How well do first-principles methods describe Cu2TlS2 (I4/mmm)?

Lattice constant c. Calculations give 13.59 Å with r²SCAN, 13.36 Å with GGA-PBEsol and 13.73 Å with GGA-PBE. Experiment gives 13.379 Å (diffraction).

Lattice constant a. Calculations give 3.761 Å with r²SCAN, 3.797 Å with GGA-PBE and 3.7 Å with GGA-PBEsol. In the lab it is 3.777 Å and 3.777 Å (diffraction).

Volume. Calculations give 18.74 Å³/atom with r2SCAN+rVV10, 19.8 Å³/atom with GGA-PBE, 18.32 Å³/atom with HSEsol, 19.37 Å³/atom with SevenNet-0 (machine-learned potential), 19.01 Å³/atom with rev-vdW-DF2, 20.99 Å³/atom with revPBE, 19.24 Å³/atom with r²SCAN, 18.29 Å³/atom with GGA-PBEsol, 19.75 Å³/atom with PET-OMat-S (machine-learned potential), 19.98 Å³/atom with MACE-MPA-0 (machine-learned potential), 18.29 Å³/atom with PET-OMAD-S (machine-learned potential) and 17.57 Å³/atom with LDA. In the lab it is 19.09 Å³/atom (diffraction).